CdPbI4 (P3m1) (+2.4% biaxial strain in the (0001) plane) was studied in PBE+D3(BJ), where its cell volume per atom equals 39.5 Å³/atom.
MgZnO$_{2}$ (P$\bar{4}$m2) was studied in PBE, where its cell volume per atom equals 12.4 Å³/atom.
tetragonal Bi6AlIn5 (P-4m2) was studied in PBEsol, where its cell volume per atom equals 28.7 Å³/atom.
Ag$_{2}$Cu$_{3}$Al$_{3}$ (C2/m) (at 2 GPa) was studied in PET-OMat-S (machine-learned potential), where its cell volume per atom equals 14.4 Å³/atom.
TiReS3Se (P3m1) was studied in PBE+D3(BJ), where its cell volume per atom equals 18.4 Å³/atom.
Within PBEsol, Li$_{2}$CuAlAs$_{2}$ (R3m) is found to have a cell volume per atom of 16.6 Å³/atom.
As measured, SnO2 (P42/mnm) has a volume of 11.91 Å³/atom (diffraction). Within r2SCAN, fluorite-type SnO$_{2}$ (remark: doubtful) is found to have a cell volume per atom of 10.8 Å³/atom.
Hf$_{2}$ZrSnO$_{8}$ (P1) (+2.4% uniaxial strain parallel to [001]) was studied in vdW-DF-C09, where its cell volume per atom equals 11.9 Å³/atom.
Within PET-OMat-S (machine-learned potential), Zn$_{4}$S$_{3}$Se (R$\bar{3}$m) (at 1.5 GPa) is found to have a cell volume per atom of 17.0 Å³/atom.
Experimentally, Mo (Im-3m) has a volume of 15.57 Å³/atom (diffraction). bcc Mo was studied in PBE, where its cell volume per atom equals 15.9 Å³/atom.
HfSnGe$_{2}$O$_{8}$ (Cmm2) (+1.2% isotropic strain within the (010) plane) was studied in PBEsol, where its cell volume per atom equals 11.1 Å³/atom.
Within SCAN, Hg7SeSTe5 (Cm) (-0.75% biaxial strain in the (001) plane) is found to have a cell volume per atom of 31.8 Å³/atom.